- CuYO<sub>2</sub> [P2/c, no. 13]: r²SCAN+U r2SCAN+U BTE 4ph share of heat-carrying phonon scattering at T = 300 K 14.1 %
- Tl2CuMgScTe4 [R3m]: DFT-HSE06 calculated E<sub>g</sub>^dir 1.51 eV
- CrF<sub>2</sub> [P4<sub>2</sub>/mnm, no. 136]: DFT-HSE06 frequency of the highest optical mode at Γ calculated with the HSE06 hybrid functional, neglecting LO–TO splitting 461 cm^-1, HSE06 integrated intensity of the strongest infrared band 324 km/mol per formula unit, volume-normalised total infrared band strength at the HSE06 level 15.41 km/mol per Å³, strongest IR line intensity normalized to the sum of all IR intensities, calculated with HSE06 49 %, position of the strongest IR peak (HSE06) 419 cm^-1
- Bi<sub>2</sub>AgTlSe<sub>4</sub> (0001) surface [R-3m, no. 166]: r²SCAN+rVV10 surface energy per unit area 0.35 J m⁻²
- BeZnSi2P4 [I-4]: Boltzmann equation in r²SCAN fractional contribution of intermode tunnelling to κ<sub>ph</sub> at T = 300 K from the phonon Boltzmann equation in r2SCAN 0.17 %, lattice thermal conductivity anisotropy ratio κ<sub>max</sub>/κ<sub>min</sub> at 300 K (BTE, r2SCAN) 1.08, smallest principal value of the lattice thermal conductivity tensor at 300 K from the Boltzmann transport equation with r²SCAN 37.37 W/(m·K), average phonon linewidth-to-frequency ratio at 300 K from the Boltzmann transport equation with r2SCAN 0.37 %, κ<sub>l</sub>,avg at T = 300 K (r²SCAN) 39.44 W/(m·K)
- Sc<sub>3</sub>S<sub>4</sub> [Pm-3m, no. 221]: DFT-r2SCAN crystal density 3.18 g cm⁻³, energy above the convex hull of competing phases 115 meV per atom, atomization energy per atom 5.50 eV/atom, total DOS at the Fermi energy 0.22 per eV per atom
- BaCO3 [R3m]: DFT-HSE06 high-frequency dielectric constant 2.65, lowest optical phonon frequency ω<sub>opt</sub>(Γ) 138 cm^-1, highest Γ-point phonon frequency including LO–TO splitting 1574 cm^-1
- WHg<sub>2</sub>O<sub>5</sub> (110) surface [P1, no. 1]: DFT-r2SCAN (remark: perhaps lowered by a distortion) surface energy per unit area 0.41 J m⁻²
- cubic ZrBaO<sub>3</sub>: r²SCAN+rVV10 mean atomic volume 14.8 Å³ per atom [measured: volume = 14.73 Å³/atom (diffraction)]
- MgCsH<sub>3</sub> [R-3m, no. 166]: DFT-r2SCAN mean atomic volume 16.6 Å³ per atom
- Ba2Os3IrB4 [P-4m2]: DFT-r2SCAN bulk modulus 104 GPa
- Te<sub>8</sub>S [C2, no. 5], temperature: 600, bands: hse06, carriers: holes, doping: 19: phonons at Γ and the response to a field (r²SCAN) total (electronic + ionic) dielectric constant passed to AMSET 21.8, effective POP energy 12 meV
- Cu<sub>5</sub>Li<sub>2</sub>S<sub>5</sub> [C2, no. 5]: DFT-r2SCAN net spin moment 0.00 Bohr magnetons per atom
- Mo<sub>3</sub>In<sub>2</sub>ZnN<sub>6</sub> [R3m, no. 160]: r²SCAN+rVV10 bulk modulus 210 GPa
- HgNO<sub>2</sub> [P2<sub>1</sub>/c, no. 14]: r²SCAN+D4 crystal density 6.15 g cm⁻³, energy above the convex hull of competing phases 145 meV per atom
- MgCdZnAs2 [I41/acd]: r²SCAN+rVV10 bulk modulus 60 GPa
- Lu<sub>2</sub>LiKO<sub>4</sub> [R3m, no. 160]: DFT-HSE06 calculated band gap 4.93 eV
- V<sub>4</sub>Ti<sub>2</sub>C<sub>5</sub> [R-3m, no. 166]: DFT-r2SCAN mean atomic volume 9.9 Å³ per atom
- Bi<sub>2</sub>RbCs [P2<sub>1</sub>2<sub>1</sub>2<sub>1</sub>, no. 19]: DFT-r2SCAN rigidity modulus 5 GPa, Young's modulus of elasticity 13 GPa
- Cs3Bi2V3O12 [P63], (10-12) surface: DFT-r2SCAN surface energy per unit area 0.30 J m⁻²
- ReWBa<sub>2</sub>Rb<sub>3</sub>SiO<sub>12</sub> [P-1, no. 2], gap: HSE06, wavelength: 589, thickness: 500: r²SCAN with independent particles and HSE06's gap abs. coeff. (589 nm) 0.00 per μm, photovoltaic efficiency limit for an absorber thickness of 500 nm 2.1 %, high-frequency dielectric constant ε<sub>∞</sub> in the independent-particle approximation 2.86, Abbe number 34.0
- galena (PbS) [Fm-3m]: DFT-HSE06 calculated band gap 0.81 eV [measured: band gap = 0.42 eV (NaCl type)]
- IrNiSi [F-43m, no. 216]: DFT-r2SCAN net spin moment 0.00 Bohr magnetons per atom
- Sc3MgN [Pm-3m]: DFT-r2SCAN heat of formation -0.90 eV/atom
- SnPb<sub>4</sub>Se<sub>5</sub> [I4/m, no. 87]: DFT-HSE06 (remark: without spin-orbit coupling) calculated band gap 0.41 eV
- Cs3SbTe4 [Pnma], (120) surface: r²SCAN+rVV10 surface energy per unit area 0.27 J m⁻²
- BeZn<sub>2</sub>O<sub>3</sub> [Imm2, no. 44]: DFT-r2SCAN calculated Kane energy E<sub>P</sub> of the lowest direct interband transition 1.60 eV
- HfSn2S4 [Pnma], carriers: electrons: DFT-HSE06 minimum vertical separation between the two lowest conduction bands near the CBM (HSE06, up to 5 eV) 0.00 eV, limited electron density-of-states effective mass (HSE06) 1.37 m0
- PtRh<sub>3</sub>Y<sub>3</sub>LaSbTe<sub>3</sub> (120) surface [Amm2, no. 38]: DFT-r2SCAN VBM depth below vacuum 3.66 eV
- TaOsP [Pnma], (111) surface: DFT-r2SCAN surface energy per unit area 2.16 J m⁻²
- Mn<sub>4</sub>Pb<sub>7</sub>O<sub>15</sub> [Pc, no. 7]: r²SCAN+U mean atomic volume 14.2 Å³ per atom
- Zr<sub>5</sub>HfN<sub>4</sub> [C2/m, no. 12]: DFT-r2SCAN net spin moment 0.00 Bohr magnetons per atom